O'3-NaNiO2 (C2/m) | r2SCAN+U | lattice parameter along the a axis: 5.338 angstrom | b: 2.831 angstrom | c lattice constant: 5.572 angstrom | angle β between lattice vectors a and c: 110.92 °; vs observed: a = 5.321, b = 2.844, c = 5.582 Å (powder diffraction, on the paper's own axes)
Ge1 K4 P4 S12 (No. 15) | r2SCANh | lattice parameter along the a axis: 12.318 angstrom | b: 7.946 angstrom | c lattice constant: 23.382 angstrom | angle β between lattice vectors a and c: 100.59 °
BIBO (bismuth triborate) | DFT-PBEsol | lattice parameter along the a axis: 6.980 angstrom | b: 5.264 angstrom | c lattice constant: 6.572 angstrom | angle β between lattice vectors a and c: 105.23 °; vs observed: a = 7.116, b = 4.993, c = 6.508 Å (monoclinic, crystal structure from earlier work, on the paper's own axes)
Mn1 O4 V2 (No. 227) | revPBE+D3 (remark: D3 may have made this false) | lattice parameter along the a axis: 8.408 angstrom; vs observed: a = 8.518 Å (cubic spinel, 298 K)
potassium borohydride (KBH4) (No. 137) | optB88-vdW | lattice parameter along the a axis: 4.646 angstrom | c lattice constant: 6.508 angstrom; vs observed: a = 4.684, c = 6.571 Å (low-temperature tetragonal, below 197 K)
orthorhombic ZnSb (Pbca) | rev-vdW-DF2 | lattice parameter along the a axis: 6.269 angstrom | b: 7.764 angstrom | c lattice constant: 8.149 angstrom; vs observed: a = 6.205, b = 7.746, c = 8.103 Å (orthorhombic ZnSb, 300 K, powder XRD, on the paper's own axes)
Cs2 Ge3 Te8 Zn1 (No. 19) | revTPSS | lattice parameter along the a axis: 8.212 angstrom | b: 13.373 angstrom | c lattice constant: 18.870 angstrom; vs observed: a = 8.134, b = 13.114, c = 18.826 Å (293 K, diffraction, on the paper's own axes)
lithium nickel phosphate (LiNiPO4) (No. 62) | LAK | lattice parameter along the a axis: 10.112 angstrom | b: 5.893 angstrom | c lattice constant: 4.688 angstrom; vs observed: a = 10.02 Å (olivine, orthorhombic Pnma, Pnma setting, on the paper's own axes)
orthorhombic silicon diselenide | r2SCAN-L | lattice parameter along the a axis: 6.241 angstrom | b: 9.829 angstrom | c lattice constant: 5.899 angstrom; vs observed: a = 6.003 Å (quoted from Pearson's Handbook, on the paper's own axes)
sodium metaborate (NaBO2) (No. 167) | B3LYP | lattice parameter along the a axis: 11.908 angstrom | c lattice constant: 6.592 angstrom; vs observed: a = 11.94, c = 6.49 Å
zinc-blende copper(I) fluoride | MS2 | lattice parameter along the a axis: 4.792 angstrom
alpha-manganese arsenide | DFT-PBE | lattice parameter along the a axis: 3.660 angstrom | c lattice constant: 5.500 angstrom; vs observed: a = 3.72, c = 5.7 Å (NiAs type, composition may deviate from nominal)